Computed values

1. HfTa₂Te₆ (#12): r²SCAN+rVV10 volume 28.2 Å3/atom
2. Bi2Sn2Te5 (P-3m1): r²SCAN volume 34.7 Å3/atom
3. InAsO₃ (#160): PBE0 volume 15.6 Å3/atom
4. Ge₂Te₃ (#166): vdW-DF3-opt2 volume 27.1 Å3/atom
5. HgMoO₄ (#13): r²SCAN volume 13.0 Å3/atom; vs expt.: HgMoO4 (C2/c): volume 13.58 Å³/atom (diffraction)
6. fcc CoH: r²SCAN volume 6.7 Å3/atom
7. L21 PrCu₂In: r²SCAN volume 19.5 Å3/atom; vs expt.: volume 19.40 Å³/atom (diffraction)
8. KCu₄Se₃ (#123): r²SCAN volume 19.4 Å3/atom